Calculated properties

| Crystal | Symmetry | Case | Functional | Remark | Result | expt. |
|---|---|---|---|---|---|---|
| PdAgN₂ (palladium silver nitride) | P6₃/mmc | - | DFT (r2SCAN) | - | density 8.002 g/cm³; mean distance to the nearest neighbour 2.051 Å; lattice constant a 3.058 Å; lattice constant c 12.42 Å; mean distance from the N site to its 4 nearest neighbours 2.055 Å | - |
| PdAg₈ intermetallic | I4/mmm | - | DFT (r2SCAN) | - | density 10.55 g/cm³; mean distance to the nearest neighbour 2.868 Å | - |
| InAlPSb | R3m | - | DFT (r2SCAN) | - | density 4.448 g/cm³; mean distance to the nearest neighbour 2.582 Å; lattice constant a 4.255 Å; lattice constant c 42.08 Å; mean distance from the P site to its 4 nearest neighbours 2.563 Å | - |
| CaBiSbF₈ | Cm | - | r2SCAN+D3(BJ) | - | density 5.280 g/cm³; mean distance to the nearest neighbour 2.159 Å; lattice constant a 10.92 Å; lattice constant b 7.314 Å; lattice constant c 4.371 Å; β of the conventional cell 109.6 ° | - |
| BaGeN | R-3m | - | DFT (r2SCAN) | - | density 4.942 g/cm³; mean distance to the nearest neighbour 2.540 Å; lattice constant a 4.204 Å; lattice constant c 29.50 Å; mean distance from the N site to its 7 nearest neighbours 2.758 Å | - |
| Zn₂HgSbI₃ | Pm | - | DFT (r2SCAN) | - | density 5.191 g/cm³; mean distance to the nearest neighbour 2.659 Å; lattice constant a 7.393 Å; lattice constant b 4.642 Å; lattice constant c 7.774 Å; β of the conventional cell 90.96 ° | - |
| SrMg₂AsBi | P3m1 | - | DFT (r2SCAN) | - | density 4.914 g/cm³; mean distance to the nearest neighbour 2.857 Å; lattice constant a 4.610 Å; lattice constant c 7.714 Å; mean distance from the Sr site to its 12 nearest neighbours 3.631 Å | - |
| Mg₂AlNbO₆ (magnesium aluminum niobium oxide) | I4/m | - | DFT-PBEsol | - | density 4.275 g/cm³; mean distance to the nearest neighbour 1.947 Å; lattice constant a 5.261 Å; lattice constant c 7.422 Å; mean distance from the Mg site to its 12 nearest neighbours 2.652 Å | - |
| L12 FePt₃ | - | +1.5% uniaxial deformation along [110] | DFT (r2SCAN) | not the ground state | density 18.01 g/cm³; mean distance to the nearest neighbour 2.747 Å; shortest distance from Fe to its first shell of neighbours 2.747 Å; longest distance from Fe to its first shell of neighbours 2.791 Å; mean transverse strain -0.504 % | unstrained FePt3 (isoferroplatinum, Pm-3m): density 18.41 g/cm³ (calculated from X-ray cell) |
| Mg3Sn3S4Se2 | P3m1 | - | DFT-PBEsol | - | density 4.621 g/cm³; mean distance to the nearest neighbour 2.742 Å; lattice constant a 3.876 Å; lattice constant c 19.76 Å; mean distance from the Mg site to its 6 nearest neighbours 2.671 Å | - |
| KAs4O6Br | P6/mmm | - | hybrid DFT (HSE06) | - | density 3.853 g/cm³; mean distance to the nearest neighbour 2.065 Å; lattice constant a 5.270 Å; lattice constant c 9.222 Å; mean distance from the Br site to its 24 nearest neighbours 3.738 Å | a = 5.257, c = 8.955 Å (X-ray diffraction) |
| Ca₂AuSn intermetallic | P4/mmm | - | DFT (r2SCAN) | - | density 6.383 g/cm³; mean distance to the nearest neighbour 3.182 Å; lattice constant a 3.595 Å; lattice constant c 7.967 Å; mean distance from the Au site to its 8 nearest neighbours 3.132 Å | - |